Compound, Symmetry, System, Functional, Remark, Highest zone-center phonon [cm-1], experiment
CrTaO₄ (chromium tantalate), No. 65, -, MACE-MPA-0 (machine-learned potential), without LO-TO splitting, 793, -
Mg3Hg2ZnSe6, P3m1, -, GGA-PBE, without LO-TO splitting, 304, -
B₃Ta₃N₈, No. 174, -, PET-OMAD-S (machine-learned potential), without LO-TO splitting, 1054, -
trigonal selenium, No. 154, "(0001)-plane biaxial strain: +1%, cell clamped out of plane", PBE+D3(BJ), without LO-TO splitting, 204, "unstrained Se (trigonal selenium, P3121): highest zone-centre phonon 237 cm⁻¹ (single crystal, A1, Raman)"
In2PN, P-4m2, -, PET-OMAD-S (machine-learned potential), without LO-TO splitting, 444, -
W₂Ge₃C₅, No. 119, -, PET-MAD-S 1.6 (machine-learned potential), without LO-TO splitting, 761, -
intermetallic Pt₃Cu₄Al₅, No. 35, -, EAM (force field), doubtful: it relaxed to a cell whose proportions differ from the given one's by over 8%; without LO-TO splitting, 332, -
1T-tin diselenide, -, biaxially strained by +1% in the (0001) plane, vdW-DF, without LO-TO splitting, 220, -
BeZnSe₂ (beryllium zinc selenide), No. 122, -, GGA-PBE, without LO-TO splitting, 501, -
FeSi-type ruthenium monosilicide, -, biaxially strained by -0.75% in the (001) plane, CHGNet 0.3.0 (machine-learned potential), without LO-TO splitting, 250, -
Co₂GeSi, No. 4, -, GGA-PBEsol, without LO-TO splitting, 422, -
intermetallic AlCu, No. 123, -, vdW-DF-cx, without LO-TO splitting, 282, -
In₃Ga₅N₈ (indium gallium nitride), No. 6, -, GFN1-xTB (tight binding), without LO-TO splitting, 471, -
In3AsSb2, I-4m2, +0.75% biaxial strain in the (001) plane, GGA-PBEsol, without LO-TO splitting, 191, -
Ga₄PAsSb₂, No. 156, -, GGA-PBEsol, without LO-TO splitting, 344, -
WSiC₂, No. 186, -, GGA-PBE, without LO-TO splitting, 765, -
PbSO₃ (lead sulfite), No. 11, -, SevenNet-0 (machine-learned potential), without LO-TO splitting, 849, highest zone-centre phonon 935 cm⁻¹ (Raman)
ScAlTe3, P3m1, -, PBE+D3(BJ), without LO-TO splitting, 307, -
α-beryllium chloride, No. 72, biaxially strained by +2% in the (100) plane, rVV10, without LO-TO splitting, 651, -
HfZrS2Se2, P-3m1, +1% biaxial strain in the (0001) plane, PET-OMAD-S+D3(BJ) (machine-learned potential), without LO-TO splitting, 314, -
YSc₂AlN₄ (yttrium scandium aluminum nitride), No. 10, -, PET-OMAD-S (machine-learned potential), without LO-TO splitting, 694, -
cubic perovskite CsCdF3, Pm-3m, +2% uniaxial strain along [110], PET-MAD-S 1.6+D3(BJ) (machine-learned potential), without LO-TO splitting, 399, -
LiAlS₂ (lithium aluminum disulfide), No. 156, biaxially strained by -1.5% in the (0001) plane, GGA-PBEsol, without LO-TO splitting, 571, -
TiNbSi₂ (titanium niobium silicide), No. 123, -, GGA-PBE, without LO-TO splitting, 383, -
intermetallic PtAgCuNi, No. 47, -, PET-OMat-S (machine-learned potential), without LO-TO splitting, 236, -
rutile magnesium fluoride, No. 136, biaxially strained by -3.6% in the (001) plane, PET-OMAD-S+D3(BJ) (machine-learned potential), without LO-TO splitting, 565, unstrained MgF2 (P42/mnm): highest zone-centre phonon 515 cm⁻¹ (polarized Raman scattering at room temperature)
GeSiO₄, No. 65, -1% [100] uniaxial strain, GGA-PBE, without LO-TO splitting, 856, -
K2NiF4-type barium orthostannate, -, biaxially strained by +3% in the (001) plane, RPBE, without LO-TO splitting, 510, -
HfTa₃C₄ (hafnium tantalum carbide), No. 221, -, r²SCAN, without LO-TO splitting, 656, -
PbSiAs2, R3m, -, PBE+D3(BJ), without LO-TO splitting, 438, -
Mg₃Zn₃In₄N₈ (magnesium zinc indium nitride), No. 5, -, PET-OMat-S (machine-learned potential), without LO-TO splitting, 585, -
intermetallic NiAg, No. 123, -, EAM (force field), without LO-TO splitting, 223, -